Calculated properties

At the HSE06 level, the (010) face of MgCN2 (Pnma) (6.5 Å thick film) shows a calculated bandgap energy of 5.05 eV.
According to HISS, the (11-20) face of SrYPt2P2 (P-3m1) (6.1 Å thick film) has a calculated bandgap energy of 0.00 eV.
According to r2SCAN, the (10-10) face of MgAu2Ga (P63/mmc) (7.6 Å thick film) has a calculated bandgap energy of 0.00 eV.
At the HISS level, the (010) face of MgPdF4 (Cmmm) (10.0 Å thick film) shows a calculated bandgap energy of 0.00 eV.
At the HSE06 level, the (100) face of SrCuAsF (P4/nmm) (10.2 Å thick film) shows a calculated bandgap energy of 0.00 eV.
At the PBEsol level, Ba3Ge4 (Immm) shows a calculated bandgap energy of 0.00 eV.
At the HISS level, the (11-20) face of Mg2PbS3 (P-3m1) (9.5 Å thick film) shows a calculated bandgap energy of 1.74 eV.
In experiments on KGdS2 (R-3m), the band gap is 3.76 eV (doped, band edge in photoluminescence excitation). At the PBEsol level, KGdS2 (R-3m) shows a calculated bandgap energy of 1.80 eV.
According to HSE06, ullmannite-type IrBiSe has a calculated bandgap energy of 1.24 eV.
According to HSE06, the (110) surface of Ba8Au2P (C2/m) (15.9 Å film) has a calculated bandgap energy of 0.00 eV.
According to HSEsol, a (001) surface slab of YScSb2 (≈8-Å-thick layer, film plane {110} in the underlying cubic frame, outermost Sb exchanged for P) has a calculated bandgap energy of 0.46 eV.
According to HSE06, MoRuNi (P21/m) has a calculated bandgap energy of 0.00 eV.
According to HSE06, RhCo3Ag2 (P1) has a calculated bandgap energy of 0.00 eV.
According to PBEsol, the (11-20) surface of SrCa8Pd6 (R-3) (8.6 Å film) has a calculated bandgap energy of 0.00 eV.
According to PBEsol, a (100) film of Ti2Pd2Ag (about 15 Å thick (on the ordered crystal's own axes), with Au for the outermost Pd) has a calculated bandgap energy of 0.00 eV.
According to BEEF-vdW, the (10-10) face of CaZnGe (P-62m) (11.9 Å thick film) has a calculated bandgap energy of 0.00 eV.